Computed values

We ran rVV10 on ZnWSe4 (C2/c) (at 3 GPa) and found that its lowest optical-branch frequency at the BZ center (negative for an imaginary mode) is 29.43 cm-1. We ran r²SCAN on LuCoH6 (R-3m) (+0.75% biaxial strain in the (0001) plane) and found that its total (electronic + ionic) dielectric constant is 46. When yttrium tantalate (I4$_{1}$/amd) is calculated with PET-OMAD-S (machine-learned potential), the Hill-averaged shear modulus G$_{H}$ is 41.59 GPa, the Young's modulus (Voigt–Reuss–Hill average) is 113.1 GPa, the elastic stiffness c11 is 243.3 GPa, the elastic stiffness c12 is 64.76 GPa, the elastic stiffness c13 is 85.54 GPa and the elastic stiffness c33 is 252.3 GPa. Experiment gives YTaO4 (P2/c) a Young's modulus of 182 GPa (film, nanoindentation). We ran AM05 on L10 TaIr and found that its density of states within about 0.2 eV of the Fermi energy is 0.717 states/eV per atom, its mean Fermi velocity ⟨v$_{F}$⟩ is 6.501 10⁵ m/s, its Hill-averaged shear modulus G$_{H}$ is 123.9 GPa, its Young's modulus (Voigt–Reuss–Hill average) is 327.3 GPa, its elastic stiffness c11 is 499.4 GPa and its elastic stiffness c12 is 167.7 GPa.